NbReS<sub>2</sub>Se<sub>2</sub> [#156] / PBE+D3(BJ) / DOS within ~0.2 eV of E<sub>F</sub> 0.742 states/eV per atom / spin polarisation in the vicinity of the Fermi level 7.93 % / largest single-site spin moment (m<sub>max</sub>) 0.184 μB
Ta<sub>2</sub>Nb<sub>3</sub>C<sub>5</sub> [#166] / PBE / formation enthalpy -0.63 eV per atom
rock-salt potassium iodide, -1.5% uniaxial strain along [110] / HSE06@PBE / computed direct gap E<sub>g</sub>,dir 4.884 eV [measured: unstrained KI (rocksalt, Fm-3m): band gap = 6.2 eV]
B2 CoFe [Pm-3m], at 6 GPa / LDA (remark: without LO-TO splitting) / highest optical phonon frequency at Γ 249 cm-1
Pd3Nb2Se8 [Pbam], -2% biaxial strain in the (001) plane / PBEsol / V/N 21.4 Å^3/atom
Pt<sub>4</sub>C [#221] / r2SCAN / V/N 14.2 Å^3/atom
MgPbSe<sub>2</sub> [#99], at 2 GPa / rVV10 (remark: doubtful) / DOS within ~0.2 eV of E<sub>F</sub> 0.040 states/eV per atom
HfSnO<sub>4</sub> [#65], +3% uniaxial strain along [100] / PBE / distance from tin to the furthest atom in its first coordination sphere 2.167 Å / average strain perpendicular to the loading direction -0.380 %
H<sub>2</sub>SeO<sub>3</sub> [#1] / GW (G0W0 from PBE) / computed direct gap E<sub>g</sub>,dir 7.030 eV
Cs<sub>2</sub>AlGaS<sub>4</sub> [#5], +2.4% biaxial strain in the (001) plane / rev-vdW-DF2 / CBM effective mass 0.36 m_e
Hf<sub>2</sub>VNb<sub>3</sub>N<sub>6</sub> [#156] / LDA / theoretical density 10.38 g/cm3 / mean nearest-neighbor separation 2.162 Å / unit-cell parameter a 3.080 Å / lattice constant c 15.00 Å / mean distance between the vanadium site and the 6 closest atoms 2.093 Å
GeSi<sub>2</sub> [#164] / PBE0 / computed band gap 1.90 eV
TiSiC<sub>2</sub> [#156], +1.5% biaxial strain in the (0001) plane / HSE06 / computed band gap 1.81 eV
TiSi<sub>4</sub>C<sub>5</sub> [#119] / PBE / lowest q = 0 optical phonon frequency ν<sub>opt</sub> (minus sign if imaginary) 153.4 cm-1
ZnMn<sub>2</sub>Se<sub>4</sub> [#227], +0.5% uniaxial strain along [001] / SevenNet-l3i5 (machine-learned potential) / V/N 21.9 Å^3/atom
PdPt5GeSi5 [Pm] / r2SCAN / computed band gap 0.00 eV
Sn<sub>3</sub>Pb<sub>3</sub>C<sub>4</sub>Ge<sub>2</sub> [#156] / rev-vdW-DF2 / DOS within ~0.4 eV of E<sub>F</sub> 0.224 states/eV per atom
SnWO5 [I4mm], on the lattice of TiWO5 / PBE / computed band gap 2.35 eV
Pb<sub>2</sub>Si<sub>3</sub>C<sub>5</sub> [#156] / HSE06 / computed direct gap E<sub>g</sub>,dir 0.989 eV
MoSb [P-6m2] / r2SCAN (remark: without LO-TO splitting) / highest optical phonon frequency at Γ 249 cm-1
lead zirconate titanate 50/50 [#38] / mBJ / computed band gap 3.45 eV
aluminum orthoniobate [#4] / PBE / formation enthalpy -2.74 eV per atom
B1 erbium monosulfide / WC (remark: not the ground state) / DOS within ~0.2 eV of E<sub>F</sub> 7.503 states/eV per atom / avg. Fermi velocity v<sub>F</sub> 0.311 10⁵ m/s / spin polarisation in the vicinity of the Fermi level -97.50 % / largest single-site spin moment (m<sub>max</sub>) 2.290 μB
Mg<sub>4</sub>Zn<sub>3</sub>O<sub>7</sub> [#12], C2/m order with 48% unlike pairs / PBEsol / formation enthalpy -2.21 eV per atom
Ta<sub>3</sub>Nb<sub>3</sub>Si<sub>2</sub> [#155] / MACE-MPA-0 (machine-learned potential) / V/N 16.5 Å^3/atom
HfZrSi<sub>2</sub>O<sub>8</sub> [#25] / PBE+D3(BJ) / hole effective mass m<sub>h</sub>* harmonically averaged over directions 2.843 m_e
LiBiSn<sub>2</sub>O<sub>6</sub> [#146] / SCAN / computed band gap 2.42 eV
SnGeSiN<sub>4</sub> [#6], +1% uniaxial strain along [100] / PBE+D3(BJ) / computed band gap 1.79 eV
In3Ga4As3Sb4 [R3m], +1.5% uniaxial strain along [0001] / PBE / average strain perpendicular to the loading direction -0.292 %
phoenicochroite (CrPb<sub>2</sub>O<sub>5</sub>), +0.8% uniaxial strain along [100] / HSE06 / computed band gap 2.70 eV [measured: CrPb2O5 (C2/m): band gap = 2.2 eV (film, spectral photoconductivity)]
trigonal tellurium [#152], +1.5% biaxial strain in the (0001) plane / PBEsol+D3 / strain energy per atom 2.418 meV atom⁻¹ / average of the two in-plane principal stresses (tension taken as positive) 0.710 GPa
HfTiN [Cmmm], +3% biaxial strain in the (001) plane, other dimensions held / rVV10 / DOS within ~0.2 eV of E<sub>F</sub> 0.473 states/eV per atom